Computed values

We ran HSEsol on LaPbAlTiO6 (F-43m) (uniaxially strained by +2% along [001]) and found that its computed smallest direct gap is 4.197 eV.

We ran DFT (PBEsol) on KLaTe2 (R-3m) (uniaxially strained by -1% along [1-100]) and found that its computed smallest direct gap is 1.935 eV.

We ran GLLB-SC on BeCdZnS3 (P3m1) and found that its computed smallest direct gap is 3.155 eV.

When CdAl2HfO6 (P-3m1) (+3% biaxial strain in the (0001) plane) is calculated with HSE06@PBE, the computed smallest direct gap is 3.399 eV.

When NaNF6 (Fm-3m) is calculated with DFT (PBEsol), the computed smallest direct gap is 1.773 eV.

When Cd4MgSe5 (I-4m2) is calculated with HSE06 hybrid DFT, the computed smallest direct gap is 1.847 eV.

When zinc blende BP (F-43m) (uniaxially strained by -1.5% along [111]) is calculated with HSEsol, the computed smallest direct gap is 4.158 eV. Experiment gives BP (F-43m) a smallest direct gap of 4.25 eV (film, photo- and electroreflectance).

We ran HSE06 hybrid DFT on Pb2TiSnO6 (P4/mmm) and found that its computed smallest direct gap is 3.080 eV.